Calculations on Ta substituting for Y in YPdZn4 [F-43m] (1 in 4) with OFR2 (remark: doubtful: it includes the strain energy of another functional's geometry) yield a substitution energy of 2.00 eV. With DFT-PBEsol, we obtain for Sr2AgAl [P21/m] a DOS near E<sub>F</sub> (about ±0.2 eV) of 0.760 states/eV per atom. Calculations on a NiSnSb(0001) slab [R-3m] (film 21.1 angstroms in thickness) with DFT (LDA) yield a γ<sub>surf</sub> of 0.60 J/m². With LAK, we obtain for a Se-on-O substitution in rutile vanadium dioxide (with 25% selenium) a DOS near E<sub>F</sub> (about ±0.4 eV) of 0.413 states/eV per atom, a near-E<sub>F</sub> spin polarization of 77.91 %, a total spin moment m<sub>s</sub> of the cell of 2.086 Bohr magnetons and a largest atomic spin magnetic moment of 1.308 Bohr magnetons. With vdW-DF2, we obtain for a neutral Zn-on-Mg antisite (site 1 of 2) in Mg4LaZn8 [C2/m] (26-atom cell, from the pure elements) (remark: doubtful: it includes the strain energy of another functional's geometry) an E<sub>f</sub> of -0.02 eV. With TM, we obtain for MnPt3 [P63/mmc] a DOS near E<sub>F</sub> (about ±0.2 eV) of 0.876 states/eV per atom, a near-E<sub>F</sub> spin polarization of 9.87 % and a largest atomic spin magnetic moment of 3.791 Bohr magnetons. When MnPt3 (Pm-3m) is measured, the ordered moment is 3.6 μB (for Mn, 77 K, neutron diffraction with magnetization). With hybrid DFT (HSE06), we obtain for the (110) surface of Ba2SrMg [P4/mmm] (12.2 Å film) (remark: doubtful) a DOS near E<sub>F</sub> (about ±0.2 eV) of 1.119 states/eV per atom. With DFT (r2SCAN), we obtain for a neutral Sn-on-Pt antisite (next to 4 Pd and 8 Pt) in Pt6PdSn [P4/mmm] (32-atom cell, from the pure elements) (remark: doubtful) an E<sub>f</sub> of -1.21 eV. With DFT-PBEsol, we obtain for GdPd<sub>2</sub>Ga<sub>3</sub> [P6/mmm] a DOS near E<sub>F</sub> (about ±0.4 eV) of 0.479 states/eV per atom, a near-E<sub>F</sub> spin polarization of -21.16 %, a Hill-averaged shear modulus G<sub>H</sub> of 59.42 GPa, a VRH-averaged elastic modulus E of 153.5 GPa, a second-order elastic constant C<sub>11</sub> of 189.6 GPa and a second-order elastic constant C<sub>12</sub> of 76.63 GPa. With hybrid DFT (HSE06), we obtain for the (11-20) surface of Sn2GeSe3 [P3m1] (6.2 Å film) a theoretical energy band gap of 0.99 eV. With optB88-vdW, we obtain for Ta<sub>10</sub>Ge<sub>7</sub> [P-31m] a DOS near E<sub>F</sub> (about ±0.4 eV) of 0.466 states/eV per atom. Calculations on VMn2Zn [P4/mmm] with DFT (LDA) (remark: doubtful) yield a magnetization M of 0.68 Bohr magnetons per atom. With DFT (r2SCAN), we obtain for a V<sub>5</sub>RhPt<sub>4</sub>(101) slab [P4/mmm] (film 10.6 angstroms in thickness) a workfunction of 4.45 eV. With DFT-PBEsol, we obtain for PdAu<sub>2</sub>Sn<sub>4</sub> [P-1] a theoretical energy band gap of 0.00 eV. With DFT-PBEsol, we obtain for a neutral Ag-on-Ni antisite defect in NiAgAl<sub>3</sub> [P3m1] (calculated in a cell of 45 atoms) a DOS near E<sub>F</sub> (about ±0.4 eV) of 0.227 states/eV per atom. Calculations on LaFe<sub>2</sub>Si [R3m] with DFT-PBEsol yield a mean atomic volume of 17.4 Å³ per atom. With mBEEF, we obtain for a sheet of Sb6S4Te5 [Cm] (1 layer) (remark: doubtful: it includes the strain energy of another functional's geometry) a formation energy of -0.11 eV atom⁻¹. Calculations on a (11-20)-oriented film of TiV<sub>2</sub>C<sub>2</sub> (ca. 7 Å thick, in the ordered crystal's own setting, outermost Ti sites occupied by Mo) with DFT (r2SCAN) yield a DOS near E<sub>F</sub> (about ±0.2 eV) of 0.528 states/eV per atom, a near-E<sub>F</sub> spin polarization of -3.92 % and a largest atomic spin magnetic moment of 0.813 Bohr magnetons. Calculations on a neutral Sr-on-Rh antisite defect in SrRhNiGa<sub>2</sub> [I-4m2] (25-atom supercell, elemental reference states) with PET-OMAD-S (machine-learned potential) yield an E<sub>f</sub> of 3.50 eV. Calculations on Ba<sub>2</sub>Sr<sub>2</sub>P<sub>2</sub>O [I4/mmm] with SevenNet-0 (machine-learned potential) yield a second-order elastic constant C<sub>44</sub> of 15.58 GPa, a Voigt-Reuss-Hill Poisson ratio ν<sub>VRH</sub> of 0.291, a polycrystalline longitudinal elastic wave velocity v<sub>l</sub> of 4.119 km s⁻¹, an isotropic aggregate V<sub>S</sub> of 2.235 km s⁻¹ and a Debye temperature Θ<sub>D</sub> from the average sound velocity of 242.3 K. Calculations on a neutral Ti-on-Pb antisite defect (site 2 of 3) in Pb<sub>3</sub>Zr<sub>2</sub>TiO<sub>9</sub> [P3m1] (calculated in a cell of 30 atoms) with hybrid DFT (HSE06) yield a theoretical largest energy gap near the Fermi level of 2.405 eV, a theoretical HOMO-LUMO gap of 0.843 eV, a total spin moment m<sub>s</sub> of the cell of 2 Bohr magnetons and a largest atomic spin magnetic moment of 1.465 Bohr magnetons. Calculations on the (100) surface of Mo2RuNi [I4/mmm] (7.6 Å film) with hybrid DFT (HSE06) yield a DOS near E<sub>F</sub> (about ±0.2 eV) of 0.624 states/eV per atom. Calculations on WMo4S10 [Cm] with optB88-vdW yield a m<sub>h</sub>* (harmonic average over directions) of 0.733 mₑ. With hybrid DFT (HSE06), we obtain for Sr<sub>5</sub>SnSe<sub>6</sub> [C2/m] (remark: doubtful) an electron effective mass m* of 0.40 mₑ. With DFT (r2SCAN), we obtain for the (110) surface of ZrIrPdAl [F-43m] (6.7 Å film) a workfunction of 4.14 eV. With r2SCAN+SOC, we obtain for MgAg3 [P63/mmc] (remark: doubtful: it includes the strain energy of another functional's geometry) a formation energy of -0.12 eV atom⁻¹. With HISS, we obtain for the (001) surface plane of potassium manganese chloride (KMnCl<sub>3</sub>) [P2<sub>1</sub>/m] (film 8.0 angstroms in thickness) (remark: not the ground state) a theoretical energy band gap of 5.82 eV. Calculations on Hf<sub>8</sub>Ru<sub>2</sub>CoRh [I4/mmm] with PBEsol+DMFT yield a largest lasting magnetic moment of any d shell in the paramagnetic regime of 0.646 Bohr magnetons, a largest unscreened (instantaneous) d-shell local moment of 1.528 Bohr magnetons and a mass enhancement factor of 1.257. With r2SCAN+SOC, we obtain for a neutral Cd-on-Hg antisite defect in Mg<sub>3</sub>Cd<sub>2</sub>HgTe<sub>6</sub> [P3m1] (48-atom supercell, elemental reference states) (remark: doubtful: it includes the strain energy of another functional's geometry) an E<sub>f</sub> of -0.68 eV. Calculations on a neutral missing In atom (site 2 of 2) in KYIn<sub>2</sub>Cl<sub>6</sub> [R3] (calculated in a cell of 30 atoms) with DFT (r2SCAN) yield an average nearest-neighbor outward relaxation at the defect site of 0.115 Å and a maximum change in position of a host atom of 0.914 Å. With DFT-PBEsol, we obtain for Sr substituting for Cs in Cs2PtF6 [P-3m1] (16.7% Sr) a theoretical largest energy gap near the Fermi level of 2.120 eV and a theoretical HOMO-LUMO gap of 0.139 eV. With DFT-PBEsol, we obtain for a neutral Pd-on-Mg antisite defect in MgPd<sub>4</sub>Sb [C2/m] (calculated in a cell of 36 atoms) a DOS near E<sub>F</sub> (about ±0.4 eV) of 0.426 states/eV per atom.